Within hybrid DFT (HSE06), Ir on the Sr site (Ir(Sr)) in rock-salt strontium monoxide [Fm-3m, #225] (1 in every 27 substituted) (remark: doubtful) is found to have a calculated maximum bandgap in the neighbourhood of the Fermi energy of 1.482 eV. In experiments on undoped SrO (NaCl type, Fm-3m), the band gap is 6.0 eV (approximate).

As on the S site (As(S)) in antimony sulphoiodide [C2/m, #12] (1 in every 12 substituted) was studied in TASK, where its calculated maximum bandgap in the neighbourhood of the Fermi energy equals 1.803 eV and its calculated HOMO-LUMO energy gap ΔEHL equals 0.000 eV. In the lab, undoped SbSI (phase not stated) shows an optical gap of 1.95 eV (single crystal, light polarized perpendicular to spontaneous polarization, optical absorption).

Within DFT (PBEsol), Hf on the Zr site (Hf(Zr)) in zirconium tungstate [Pmn21, #31] (1 in every 4 substituted) is found to have a calculated maximum bandgap in the neighbourhood of the Fermi energy of 3.436 eV and a calculated HOMO-LUMO energy gap ΔEHL of 3.436 eV. As measured, undoped ZrW2O8 (P213) has a band gap of 4.0 eV (powder).

Within DFT (PBEsol), Te on the As site (Te(As)) in B4PAsSb2 [R3m, #160] (1 in every 4 substituted) is found to have a calculated maximum bandgap in the neighbourhood of the Fermi energy of 0.445 eV and a calculated HOMO-LUMO energy gap ΔEHL of 0.000 eV.

Within vdW-DF-cx, BiLuBa2O6 [R-3, #148] (remark: doubtful: the result may have an error that comes from the set-up or the analysis) is found to have a calculated maximum bandgap in the neighbourhood of the Fermi energy of 1.953 eV.

tribarium silicate [P-43m, #215] was studied in SOGGA11-X, where its calculated maximum bandgap in the neighbourhood of the Fermi energy equals 6.079 eV and its calculated HOMO-LUMO energy gap ΔEHL equals 6.079 eV.

Au on the Cd site (Au(Cd)) in ZrCdTlF7 [Cmcm, #63] (1 in every 4 substituted) was studied in RS-DDH, where its calculated maximum bandgap in the neighbourhood of the Fermi energy equals 5.159 eV, its calculated HOMO-LUMO energy gap ΔEHL equals 5.159 eV, its total spin magnetic moment of the cell equals 1 μB and its maximum local spin moment equals 0.709 μB.

Within hybrid DFT (HSE06), a neutral La-on-Au antisite in BaLaAuTe3 [Cmcm] (36-atom cell) (remark: doubtful: the moment doesn't fit the electron count, so bands are partly filled on this k-mesh) is found to have a calculated maximum bandgap in the neighbourhood of the Fermi energy of 1.171 eV, a calculated HOMO-LUMO energy gap ΔEHL of 0.000 eV, a total spin magnetic moment of the cell of 1.5 μB and a maximum local spin moment of 0.386 μB.

Co substituting for Mn in MnPS3 [C2/m] (1 in 6) was studied in HSE03 (remark: doubtful), where its calculated maximum bandgap in the neighbourhood of the Fermi energy equals 2.408 eV. As measured, undoped MnPS3 (C2/m) has an optical gap of 2.94 eV (with localised transitions between d levels at lower energies, at 5 K).

Within DFT (LDA), a neutral missing In atom (V(In)) in Al3In3PAs5 [R3, #146] (calculated in a cell of 24 atoms) (remark: doubtful: the moment doesn't fit the electron count, so bands are partly filled on this k-mesh) is found to have a calculated maximum bandgap in the neighbourhood of the Fermi energy of 0.445 eV and a calculated HOMO-LUMO energy gap ΔEHL of 0.000 eV.

A neutral missing Zn atom (V(Zn)) (site 3 of 7) in Zn7S5Te2 [Cm, #8] (calculated in a cell of 28 atoms) was studied in DFT (r2SCAN) (remark: doubtful: the moment doesn't fit the electron count, so bands are partly filled on this k-mesh), where its calculated maximum bandgap in the neighbourhood of the Fermi energy equals 1.641 eV and its calculated HOMO-LUMO energy gap ΔEHL equals 0.000 eV.

Within DFT (r2SCAN), Cl on the S site (Cl(S)) (site 1 of 4) in Cr5CsS8 [C2/m, #12] (1 in every 16 substituted) (remark: not the ground state) is found to have a calculated maximum bandgap in the neighbourhood of the Fermi energy of 0.669 eV and a calculated HOMO-LUMO energy gap ΔEHL of 0.000 eV.

Sb2AsS2 [C2/m, #12] was studied in HISS+SOC, where its calculated maximum bandgap in the neighbourhood of the Fermi energy equals 0.759 eV and its calculated HOMO-LUMO energy gap ΔEHL equals 0.759 eV.

Within HISS, Ir on the Ta site (Ir(Ta)) in M'-gadolinium orthotantalate (1 in every 4 substituted) (remark: doubtful) is found to have a calculated maximum bandgap in the neighbourhood of the Fermi energy of 2.354 eV.

Within PBE0-1/3, stannite CZGeS is found to have a calculated maximum bandgap in the neighbourhood of the Fermi energy of 3.150 eV and a calculated HOMO-LUMO energy gap ΔEHL of 3.150 eV. Experiment gives it a band gap of 2.25 eV (stannite, 300 K, direct).

Within DFT (LDA), a sheet of Hf2PtSe3Te3 is found to have a calculated maximum bandgap in the neighbourhood of the Fermi energy of 0.375 eV and a calculated HOMO-LUMO energy gap ΔEHL of 0.375 eV.